When Al₈As₂P₃Sb₃ [P3m1, No. 156] is calculated with PET-MAD-S 1.6 (machine-learned potential), the volume is 24.3 Å³/atom.
We ran SevenNet-0 (machine-learned potential) on TaNbO5 [Pmc21] and found that its volume is 18.7 Å³/atom.
We ran PET-MAD-S 1.6 (machine-learned potential) on NiSi₄Ti₃ [Pm, No. 6] (+1% biaxial strain in the (001) plane) and found that its volume is 14.2 Å³/atom.
Experimentally, unstrained Ba2O8Si2Ti (P4bm) has a volume of 14.54 Å³/atom (diffraction). We ran GGA-PBE on fresnoite (Ba₂O₈Si₂Ti) (+3% biaxial strain in the (001) plane) and found that its volume is 15.6 Å³/atom.
When GeSi3O8 [C2] (+1% biaxial strain in the (001) plane) is calculated with GGA-PBE, the volume is 15.7 Å³/atom.
We ran GGA-PBEsol on TiNbN2 [C2/m] (+0.75% uniaxial strain along [010]) and found that its volume is 9.9 Å³/atom.
In the lab, CuSiO3 (R-3) shows a volume of 15.50 Å³/atom (diffraction). When copper metasilicate (CuSiO₃) [Pmn2₁, No. 31] is calculated with PBE+D3(BJ), the volume is 12.2 Å³/atom.
We ran GGA-PBEsol on AgIn [P4/mmm, No. 123] and found that its volume is 19.5 Å³/atom.
We ran PET-MAD-S 1.6 (machine-learned potential) on Cd₂MgO₄Sn [P4mm, No. 99] (at 5 GPa) and found that its volume is 13.4 Å³/atom.
We ran GGA-PBE on GaInN₄Y₂ [P4̄2m, No. 111] (+0.75% biaxial strain in the (100) plane) and found that its volume is 16.1 Å³/atom.
We ran PET-OMat-S (machine-learned potential) on Sn3Ge2SiN8 [Pm] (+1% biaxial strain in the (001) plane) and found that its volume is 14.6 Å³/atom.
We ran GGA-PBE on Li₄P₄SiSn [Amm2, No. 38] and found that its volume is 18.5 Å³/atom.
When MgO₆Sn₅ [P4mm, No. 99] (+0.8% biaxial strain in the (001) plane) is calculated with PET-OMat-S+D3(BJ) (machine-learned potential), the volume is 17.2 Å³/atom.
We ran PBEsol+D3(BJ) on H₆LiNaSi [F4̄3m, No. 216] (+0.5% uniaxial strain along [111]) and found that its volume is 9.0 Å³/atom.
We ran GGA-PBEsol on HfO₄Ti [Cmmm, No. 65] and found that its volume is 11.3 Å³/atom.
Experimentally, unstrained CaMg2Sb2 (P-3m1) has a volume of 28.51 Å³/atom (diffraction). When CaMg₂Sb₂ [P3̄m1, No. 164] (-1.2% biaxial strain in the (10-10) plane) is calculated with GGA-PBE, the volume is 28.4 Å³/atom.
When Al₂Ga₃InN₆ [P3m1, No. 156] (-0.75% biaxial strain in the (0001) plane) is calculated with PET-OMAD-S+D3(BJ) (machine-learned potential), the volume is 11.4 Å³/atom.
We ran PBE+D3(BJ) on GaInTe₂ [P6̄m2, No. 187] and found that its volume is 32.5 Å³/atom.
In experiments on Ca2SiO4 (Pnma), the volume is 14.02 Å³/atom (diffraction). We ran SevenNet-0 (machine-learned potential) on calcio-olivine (C2S) and found that its volume is 14.1 Å³/atom.
We ran GGA-PBEsol on MoN₂Ti [Cc, No. 9] (+0.75% biaxial strain in the (100) plane) and found that its volume is 9.7 Å³/atom.
In the lab, La2O3 (Ia-3) shows a volume of 18.62 Å³/atom (diffraction). We ran GGA-PBE on lanthana (La₂O₃) [Pnma, No. 62] and found that its volume is 16.2 Å³/atom.
We ran GGA-PBEsol on HfPb₂S₆Ti [Amm2, No. 38] and found that its volume is 23.5 Å³/atom.
We ran CHGNet 0.3.0 (machine-learned potential) on YScSi2O7 [C2] and found that its volume is 12.5 Å³/atom.
When Cd₃S₄Zn [P4̄3m, No. 215] (P-43m order) is calculated with GGA-PBE, the volume is 24.5 Å³/atom.
We ran PBE+D3(BJ) on B₇N₈Sc [Cm, No. 8] and found that its volume is 9.4 Å³/atom.
When CoFe₃Ni₈ [Pmmm, No. 47] (-0.75% biaxial strain in the (100) plane) is calculated with MACE-MPA-0 (machine-learned potential), the volume is 11.1 Å³/atom.
When GeO₈Si₂Sn [Immm, No. 71] is calculated with r2SCAN meta-GGA, the volume is 9.2 Å³/atom.
In the lab, ZrN (Fm-3m) shows a volume of 11.99 Å³/atom (diffraction). When zirconium mononitride (ZrN) [P6₃/mmc, No. 194] (started as P-3m1) is calculated with PET-OMAD-S (machine-learned potential), the volume is 11.7 Å³/atom.
We ran WC on O₆Si₂Sn [C2, No. 5] and found that its volume is 13.4 Å³/atom.
When InN₃Sc₂ [C2/m, No. 12] is calculated with MACE-MPA-0 (machine-learned potential), the volume is 11.9 Å³/atom.
When LiNi3O2F6 [P21/c] is calculated with PBE+U, the volume is 10.7 Å³/atom.
We ran MACE-MPA-0 (machine-learned potential) on H-phase AlCTi₂ and found that its volume is 13.8 Å³/atom.